| Crystal | Space group | Case | Theory | Remark | Result | expt. |
|---|---|---|---|---|---|---|
| (0001) corundum-type indium(III) oxide surface | R-3c | slab thickness = 9.8 Å | DFT (PBE) | - | calculated smallest direct gap 1.361 eV | In2O3 (Ia-3): optical gap 3.75 eV (direct, undoped) |
| (10-10) NiAs-type nickel selenide surface | - | slab thickness = 9.5 Å | BLYP | - | E_surf 0.33 J/m² | - |
| monoclinic TaW3Ag | Cm | - | EAM (force field) | without LO-TO splitting | highest phonon wavenumber at q = 0 (without LO–TO splitting) 206 1/cm | - |
| monoclinic ordered YTa0.5Nb0.5O4 | C2 | Hf(Y) defect (site 2 of 2), sublattice concentration 1/4 | DFT (r2SCAN) | - | a-axis length 6.958 Å; cell length b 10.80 Å; length of lattice vector c 5.074 Å; average bond length at the dopant site (8 nearest neighbors) 2.218 Å; ΔV_atom/V_atom -3.183 % | - |
| trigonal Sn6C5Ge | P3m1 | Ga(Sn) defect (site 3 of 6), Ga doping level: 5.56% | r2SCAN+rVV10 | - | a-axis length 3.620 Å; length of lattice vector c 18.37 Å; average bond length at the dopant site (3 nearest neighbors) 2.072 Å; ΔV_atom/V_atom -1.593 % | - |
| zinc-blende AlP | F-43m | (110) surface, 11.7 Å film | DFT (PBE) | - | calculated smallest direct gap 1.730 eV | bulk AlP (F-43m): smallest direct gap 3.62 eV |
| phenacite-type germanium nitride | - | Bi(Ge) defect, sublattice concentration 1/12 | PBE+D3 | doubtful | total spin moment ms of the cell 0.333 μ_B; largest on-site spin moment 0.078 μ_B | - |
| orthorhombic copper manganese tin sulfide | Fmm2 | - | DFT (PBEsol) | - | electronic DOS in a window of about ±0.4 eV centered on the Fermi energy 0.181 states/eV per atom; spin polarization near the Fermi level 15.17 %; largest on-site spin moment 3.895 μ_B | Cu2MnSnS4 (I-42m): ordered moment 4.28 μB (for Mn, at 2 K, by neutron diffraction, on a single crystal) |
| (11-20) trigonal TiNi3Al2 surface | P-3m1 | slab thickness = 6.1 Å | DFT (PBEsol) | - | electronic DOS in a window of about ±0.2 eV centered on the Fermi energy 0.634 states/eV per atom | - |
| trigonal ordered Sn0.25Ge0.75 | P3m1 | Sb(Ge) defect (next to 1 Ge and 3 Sn), sublattice concentration 1/27 | DFT (PBEsol) | - | electronic DOS in a window of about ±0.4 eV centered on the Fermi energy 0.162 states/eV per atom | - |
| LiCuS | P42/mmc | - | DFT (r2SCAN) | - | electron effective mass 0.15 m_0 | - |
| titanium monosilicide | - | thin film exposing the (100) face, ~10 Å thick, outermost Si replaced by Cu | DFT (PBEsol) | - | calculated energy band gap 0.00 eV | - |
| rhombohedral CsLaS2 | R-3m | Hf(La) defect, sublattice concentration 1/7 | DFT (PBEsol) | doubtful | total spin moment ms of the cell 0.103 μ_B; largest on-site spin moment 0.007 μ_B | - |
| FeCo8S8 | Fm-3m | - | DFT (r2SCAN) | - | electronic DOS in a window of about ±0.4 eV centered on the Fermi energy 0.413 states/eV per atom | - |
| roquesite (copper indium sulfide) | - | (110) surface plane, slab thickness = 9.9 Å | DFT-LDA | - | VBM depth below vacuum 5.39 eV | CuInS2 (I-42d): ionisation energy 5.05 eV |
| 2H-molybdenum disulphide | P63/mmc | Al(Mo) defect, sublattice concentration 1/8 | rVV10 | - | a-axis length 3.248 Å; length of lattice vector c 12.28 Å; average bond length at the dopant site (6 nearest neighbors) 2.432 Å; ΔV_atom/V_atom 0.908 % | - |